Q: What does DFT-PBEsol give for HfZr3O8 in Pmm2 (+2% biaxial strain in the (100) plane)?
A: The cell volume per atom is 11.3 Å3/atom.

Task: estimate the DFT-PBEsol result for trigonal GeSi3 in P3m1, trigonal (remark: without LO-TO splitting).
Answer: highest Γ-point phonon frequency 490 cm^-1
As measured, Si0.75Ge0.25 (diamond-type random alloy, Fd-3m) has a highest zone-centre phonon of 502 cm⁻¹ (film, 300 K, Raman scattering).

Task: estimate the DFT-PBE result for orthorhombic hafnium monosilicide (HfSi) in Cmmm, orthorhombic.
Answer: cell volume per atom 17.7 Å3/atom
When HfSi (Pnma) is measured, the volume is 16.97 Å³/atom (diffraction).

Q: What does PBE+D3 give for tetragonal lithium metaarsenite (LiAsO2) in P4mm, tetragonal?
A: The conduction-band effective mass is 0.45 mₑ.

Q: What does DFT-PBEsol give for ScInN2 in R-3m (-1.5% uniaxial strain along [0001])?
A: The theoretical minimum direct energy gap is 2.579 eV.

Q: What does DFT (LDA) give for rhombohedral CdInAlO4 in R3m, rhombohedral (+0.75% biaxial strain parallel to (0001))?
A: The conduction-band effective mass is 0.22 mₑ.

Task: estimate the DFT-PBEsol result for rocksalt calcium oxide in Fm-3m, cubic.
Answer: ε_s 15.6
As measured, it has a static permittivity of 11.8 (283 K, dielectric measurement at 2 MHz).

Task: estimate the AM05 result for tetragonal GeSb2Se4 in I-4m2, tetragonal.
Answer: ΔH_f -0.17 eV/atom

Q: What does r²SCAN0 give for ceria (CeO2) in Fm-3m, cubic?
A: The theoretical band gap E_g is 4.63 eV.
Measurements on CeO2 (Fm-3m) find a band gap of 3.2 eV (cubic).

Q: What does PET-OMAD-S (machine-learned potential) give for B1 sodium hydride?
A: The cell volume per atom is 13.8 Å3/atom.
Measurements on it find a volume of 14.53 Å³/atom (diffraction).

Task: estimate the DFT-PBE result for CSi3 in P3m1 (remark: without LO-TO splitting).
Answer: highest Γ-point phonon frequency 700 cm^-1

Q: What does PBE+U give for rhombohedral Mg2SnSiO6 in R3, rhombohedral?
A: The conduction-band effective mass is 0.37 mₑ.